| Formula | Symmetry | System | Functional | Result | experimental value |
|---|---|---|---|---|---|
| NbMoS4 | P-6m2, No. 187 | - | PBE+D3(BJ) | a-axis lattice constant 3.226 Å; unit-cell edge length c 11.97 Å; mass density 4.881 g/cc; avg. NN distance r_NN 2.433 Å; shortest bond length from Mo to its first coordination sphere 2.415 Å; first-shell Mo bond distance (max.) 2.415 Å | - |
| BiS2 | C2/m, No. 12 | -0.8% uniaxial strain along [100] | DFT-PBEsol | a-axis lattice constant 15.63 Å; cell parameter along the b axis 4.007 Å; unit-cell edge length c 11.19 Å; mass density 6.540 g/cc; avg. NN distance r_NN 2.453 Å; shortest bond length from S to its first coordination sphere 2.053 Å | - |
| Mg7SiN6 | Ibam, No. 72 | +0.8% biaxial strain in the (001) plane | DFT-PBE | a-axis lattice constant 5.533 Å; cell parameter along the b axis 10.36 Å; unit-cell edge length c 11.41 Å; mass density 2.867 g/cc; avg. NN distance r_NN 1.995 Å; shortest bond length from N to its first coordination sphere 1.766 Å | - |
| AlB5N4P2 | Cm | at 2 GPa | rev-vdW-DF2 | a-axis lattice constant 14.46 Å; cell parameter along the b axis 2.800 Å; unit-cell edge length c 8.868 Å; mass density 2.344 g/cc; avg. NN distance r_NN 1.570 Å; shortest bond length from P to its first coordination sphere 1.773 Å | - |
| Sc4Al3N7 | Immm | +1.2% biaxial strain in the (001) plane | DFT-PBEsol | a-axis lattice constant 3.059 Å; cell parameter along the b axis 4.419 Å; unit-cell edge length c 21.13 Å; mass density 4.172 g/cc; avg. NN distance r_NN 2.122 Å; shortest bond length from Al to its first coordination sphere 2.042 Å | - |
| CoMnV2O7 | C2, No. 5 | +1.5% uniaxial strain along [010] | DFT-PBEsol | a-axis lattice constant 6.202 Å; cell parameter along the b axis 8.581 Å; unit-cell edge length c 4.993 Å; mass density 4.195 g/cc; avg. NN distance r_NN 1.780 Å; shortest bond length from O to its first coordination sphere 1.688 Å | - |
| cubic perovskite PbHfO3 | - | - | DFT-PBEsol | a-axis lattice constant 4.107 Å; mass density 10.39 g/cc; avg. NN distance r_NN 2.224 Å; shortest Pb–X distance (X any atom) 2.904 Å | - |
| CaZnPF | P-6m2, No. 187 | at 6 GPa | DFT-PBEsol | a-axis lattice constant 4.714 Å; unit-cell edge length c 4.310 Å; mass density 3.112 g/cc; avg. NN distance r_NN 2.155 Å; P-site bond length averaged over the 2 nearest neighbours 2.155 Å | - |
| TiO2(B) | - | +0.8% biaxial strain in the (001) plane | DFT-PBEsol | a-axis lattice constant 12.26 Å; cell parameter along the b axis 3.763 Å; unit-cell edge length c 6.501 Å; mass density 3.701 g/cc; avg. NN distance r_NN 1.857 Å; shortest bond length from Ti to its first coordination sphere 1.765 Å | TiO2 (C2/m): a = 12.197, b = 3.754, c = 6.535 Å (on the paper's own axes); unstrained TiO2 (TiO2(B), monoclinic, C2/m): density 3.73 g/cm³ |
| SnSiGe2O8 | P-1, No. 2 | - | DFT-r2SCAN | a-axis lattice constant 4.461 Å; cell parameter along the b axis 5.293 Å; unit-cell edge length c 5.295 Å; mass density 6.062 g/cc; avg. NN distance r_NN 1.841 Å; shortest bond length from Si to its first coordination sphere 1.783 Å | - |
| Na2FeCr3O8 | C2/m, No. 12 | - | PBE+U | a-axis lattice constant 10.63 Å; cell parameter along the b axis 6.058 Å; unit-cell edge length c 6.239 Å; β angle of the conventional unit cell 125.9 degrees | - |
| BaGe | Cmcm, No. 63 | - | DFT-PBEsol | a-axis lattice constant 5.005 Å; cell parameter along the b axis 12.02 Å; unit-cell edge length c 4.248 Å; mass density 5.459 g/cc; avg. NN distance r_NN 3.013 Å | a = 5.057, b = 11.942, c = 4.299 Å (on the paper's own axes) |
| NaLaSn2O6 | P4/mmm, No. 123 | - | DFT-PBEsol | a-axis lattice constant 4.020 Å; unit-cell edge length c 8.173 Å; mass density 6.226 g/cc; avg. NN distance r_NN 2.175 Å | - |
| PbSnNb2O6 | P4/mmm, No. 123 | - | DFT-PBEsol | a-axis lattice constant 4.031 Å; unit-cell edge length c 8.050 Å; mass density 7.714 g/cc; avg. NN distance r_NN 2.179 Å; shortest bond length from Sn to its first coordination sphere 2.845 Å; first-shell Sn bond distance (max.) 2.851 Å | - |
| Ga4AsSb3 | R3m, No. 160 | - | DFT-PBEsol | a-axis lattice constant 4.252 Å; unit-cell edge length c 83.06 Å; mass density 5.508 g/cc; avg. NN distance r_NN 2.571 Å; shortest bond length from Ga to its first coordination sphere 2.451 Å; first-shell Ga bond distance (max.) 2.661 Å | - |
| TlInV2O8 | P-1, No. 2 | - | PBE+U | a-axis lattice constant 7.139 Å; cell parameter along the b axis 7.156 Å; unit-cell edge length c 7.669 Å | - |